First-principles data

ZnGeN2 [R-3m], on the lattice of ZnSiN2 | hybrid DFT (HSE06) | computed Eg (direct) 3.093 eV; vs experimental value: unstrained ZnGeN2 (Pna21): band gap 3.4 eV (direct)
orthorhombic RuMo2Ti [Immm, orthorhombic], at the lattice parameters of TiV2Ru | optB88-vdW | computed Eg 0.00 eV
Hf3TiN4Br4 [Pm] | rVV10 | atomic volume 18.3 Å3/atom
tetragonal ZnSr2Te2F2 [P-4m2, tetragonal], +3.6% isotropic strain within the (100) plane | DFT (LDA) | atomic volume 23.8 Å3/atom
Hg7S2Se2Te3 [C2/m] | r2SCAN+SOC | density of electronic states g(E) within roughly 0.4 eV on either side of the Fermi level 0.392 states/eV per atom
tetragonal Sn2Ta [I4/mcm, tetragonal] | AM05 | density of electronic states g(E) within roughly 0.4 eV on either side of the Fermi level 0.556 states/eV per atom
hexagonal CrSe (chromium(II) selenide) [P6_3/mmc, hexagonal] | DFT (PBEsol) | net magnetic moment μ 1.65 Bohr magnetons per atom
trigonal In2Rh3Mg [P-3m1, trigonal] | DFT (PBEsol) | bulk modulus K 163 GPa
orthorhombic GaPt2CaSr [Imm2, orthorhombic], -1% isotropic strain within the (010) plane | DFT (r2SCAN) | unit-cell edge length a 4.202 Å | b lattice parameter 5.752 Å | c-axis lattice parameter 9.151 Å | ρ 8.822 g/cm³ | mean NN distance 2.772 Å | shortest Ca nearest-neighbour distance 3.084 Å
rock-salt CdS [Fm-3m] | vdW-DF-C09 | atomic volume 20.0 Å3/atom; vs experimental value: CdS (F-43m): volume 24.81 Å³/atom (diffraction)
orthorhombic Pb2SeTe [Pmm2, orthorhombic], uniaxially strained by +2.4% along [010] | DFT (r2SCAN) | atomic volume 33.4 Å3/atom
KTlO2 [P63/mmc], on the lattice of KInO2 | AM05 | relative permittivity εr (electronic contribution, averaged over directions) 4.648 | static refractive index n(0) averaged over directions 2.156